Simulation summary

Formula	Symmetry	Case	Method	Remark	Result	experiment
Cd2SiGeP3As	P1, #1	-	PET-MAD-S 1.6 (machine-learned potential)	-	polycrystalline transverse sound velocity 2.791 km/s; θD^el 328.1 K	-
alpha-NbO2	I41/a	neutral Nb vacancy (site 1 of 2), 48-atom cell, Nb-rich	MS2	doubtful: it includes the strain energy of another functional's geometry	defect formation enthalpy ΔHf 3.32 eV	-
ZnHg2Cd2Se2S3	Cm, #8	-	PBEsol	-	heat of formation -0.45 eV per atom	-
VTaHfC2	R3m, #160	(11-20) face, 9.3 Å thick film	r2SCAN	-	density of states within about 0.2 eV of the Fermi energy 0.447 states/eV per atom	-
chalcopyrite zinc tin diphosphide	-	-	HSE06	-	calculated widest gap in the density of states around EF 1.718 eV; calculated energy gap between occupied and unoccupied states 1.718 eV	band gap = 1.66 eV
U2N2Te	I4/mmm, #139	(101) face, 11.0 Å thick film	r2SCAN	-	work function 2.27 eV	-
A15 AuV3	-	Re on the vanadium site, substituted fraction x = 1/24	r2SCAN	doubtful: the cells may be in different spin or electronic states, so their differences needn't come from the stated change	density of states within about 0.4 eV of the Fermi energy 1.014 states/eV per atom	-
Al3Mn	P4_2/mnm, #136	(100) face, 6.2 Å thick film	PBEsol	-	density of states within about 0.2 eV of the Fermi energy 0.617 states/eV per atom; spin polarisation in the vicinity of the Fermi level 4.17 %; maximum spin magnetic moment on a single atom 2.541 μB	-
Zn3MgS4	P-43m, #215	Cd on the Zn site, substituted fraction x = 1/12	DD-RSH-CAM+SOC	-	calculated widest gap in the density of states around EF 4.148 eV; calculated energy gap between occupied and unoccupied states 4.148 eV	Zn0.75Mg0.25S (alloy, P63mc): band gap = 3.95 eV (film, 300 K, optical transmission)
Al4Cu15Ag	P4/mmm, #123	Ge on the Al site (site 2 of 2), 12.5% Ge doping	r2SCAN	-	mean distance between the dopant and its 12 nearest neighbours 2.582 Å; relative change in volume per atom 0.177 %	-
IrTaSi	Pnma, #62	neutral vacancy on the Si sublattice, 24-atom cell, μi = μi(pure element)	r2SCAN	-	defect formation enthalpy ΔHf 3.52 eV	-
Ga3InMg4Sr2	P-4m2, #115	neutral Mg on the Ga site (5-fold site), 30-atom cell, μi = μi(pure element)	PBEsol	-	defect formation enthalpy ΔHf 1.10 eV	-